First-principles data

MACE-MPA-0 (machine-learned potential) run on Sc3ZrSn2 (P-4m2), neutral Sc-on-Zr antisite defect, 24-atom supercell, referenced to the pure elements finished: ΔEf = -0.1 eV
DFT-r2SCAN run on Ni8Te (I4/mmm), (001) facet, 7.2 Å thick layer finished: mean nearest-neighbour (NN) spacing = 2.414 Å, distance between the top and bottom atomic planes of the slab = 6.267 Å, minimum atomic pair distance r_min = 2.378 Å
AM05 run on NaLiTe (Pnma), P replacing Te, 1 of 8 replaced finished: computed largest eigenvalue gap in the neighborhood of the Fermi level = 2.200 eV, computed E_LUMO − E_HOMO = 0.000 eV
PBE0 run on Ca3MgF8 (Immm) finished: volume per atom = 15 Å3/atom
HSEsol run on HfIrIn (P-62m), (10-10) surface, 15.5 Å film (remark: doubtful: it includes the strain energy of another functional's geometry) finished: surface formation energy = 2.2 J/m2
LDA (VWN) run on Zr3RuLi2 (P4/mmm) finished: mean density of states in a window of roughly ±0.4 eV centred on EF = 1.020 states/eV per atom
DFT-r2SCAN run on HP-Bi2O3 (P31c), Cd replacing Bi (5-fold site), 12.5% Cd doping finished: unit-cell edge length c = 6.005 Å, average distance from the dopant site to its 5 nearest neighbors = 2.292 Å, lattice volume change on a per-atom basis = -0.849 %
DFT-r2SCAN run on BaPt (P63/mmc) finished: unit-cell edge length c = 5.462 Å; vs expt.: a = 5.057, c = 5.42 Å (293 K, diffraction)
optPBE-vdW run on Ti3NTe (Cmcm), neutral H at an interstitial site, supercell size: 30 atoms finished: mean density of states in a window of roughly ±0.4 eV centred on EF = 0.701 states/eV per atom
DFT (LDA) run on Ca4S3 (R-3m), (11-20) facet, 9.9 Å thick layer finished: mean density of states in a window of roughly ±0.2 eV centred on EF = 0.348 states/eV per atom
DFT-r2SCAN run on Sc5Al3 (P4/mmm) finished: cell parameter a = 3.126 Å, unit-cell edge length c = 16.98 Å, crystal density = 3.059 g/cm^3, mean nearest-neighbour (NN) spacing = 2.973 Å, minimum atomic pair distance r_min = 2.968 Å
GAM run on Fe6Co2PdPtNi2 (Cm) finished: mean density of states in a window of roughly ±0.4 eV centred on EF = 0.886 states/eV per atom, spin polarisation of the electronic states near the Fermi level = -70.36 %, maximum spin magnetic moment on a single atom = 2.951 μ_B